Computed values

formula & symmetry & lab value & method & volume [Å³ per atom] \\
\hline
Cs2SiSe3 & C2/m & - & r²SCAN+rVV10 & 36.2 \\
Na$_2$PtC$_2$ & #164 & - & r²SCAN+rVV10 & 17.7 \\
Ra$_3$SbO & #221 & - & r²SCAN+rVV10 & 34.2 \\
Ba$_2$OTe & #129 & volume 31.49 Å³/atom (200 K, diffraction) & r²SCAN & 32.4 \\
BaAcPd2P2 & P21 & - & r²SCAN & 23.6 \\
RaRh$_2$Ge$_2$ & #139 & - & r²SCAN & 22.5 \\
PbThOS$_2$ & #129 & - & r²SCAN+rVV10 & 21.0 \\
Cs$_2$ZnCl$_4$ & #11 & - & r²SCAN+rVV10 & 32.2 \\